Calculated properties

r2SCAN run on Al2MgSiZn (space group I4mm, no. 107), +3% uniaxial strain along [110] finished: average volume per atom = 17.8 A^3/atom
r2SCAN run on PtPdGe2 (space group Pmn21), +1.5% biaxial strain in the (001) plane finished: average volume per atom = 16.5 A^3/atom
PBEsol+D3 run on InO3Sn (space group P-31m, no. 162), -1.6% biaxial strain in the (0001) plane finished: average volume per atom = 17.0 A^3/atom
r2SCAN run on LaCuIn (space group P63/mmc) (remark: doubtful: the cell's symmetry or starting geometry may have kept it from a lower structure) finished: average volume per atom = 24.8 A^3/atom
ADP (force field) run on hcp Cu finished: average volume per atom = 11.8 A^3/atom; vs measured: Cu (Fm-3m): volume = 11.49 Å³/atom (180 K, diffraction)
PET-OMAD-S (machine-learned potential) run on InGa4N5 (space group Cm), at 3 GPa finished: average volume per atom = 11.9 A^3/atom
PBEsol run on CuGa4MnSe8 (space group R3m, no. 160), +1.5% biaxial strain in the (0001) plane finished: average volume per atom = 21.4 A^3/atom
SevenNet-l3i5 (machine-learned potential) run on Mg2O8Ti3 (space group C2/m, no. 12) finished: average volume per atom = 11.2 A^3/atom
r2SCAN run on Fe2Si2U (space group I4/mmm, no. 139) (remark: doubtful) finished: average volume per atom = 14.5 A^3/atom
PBEsol run on Co7Rh (space group Fm-3m, no. 225) finished: average volume per atom = 10.9 A^3/atom
PBEsol run on Ba2AuN (space group Cmcm) finished: average volume per atom = 26.0 A^3/atom
r²SCAN+D3(BJ) run on C2Cl4N3P (space group Cmcm, no. 63), -0.5% biaxial strain in the (001) plane finished: average volume per atom = 19.1 A^3/atom
PBEsol run on Ba4O9Ta2 (space group P6_3/m, no. 176) finished: average volume per atom = 17.5 A^3/atom; vs measured: volume = 17.83 Å³/atom (diffraction)
r2SCAN run on CdSiN2 (space group I-42d), -2.4% biaxial strain in the (001) plane finished: average volume per atom = 11.6 A^3/atom
MACE-MPA-0 (machine-learned potential) run on zinc-blende HfN finished: average volume per atom = 14.3 A^3/atom; vs measured: HfN (Fm-3m): volume = 11.53 Å³/atom (diffraction)
r²SCAN+SOC run on Hf5Sb4 (space group P63/mcm) finished: average volume per atom = 21.6 A^3/atom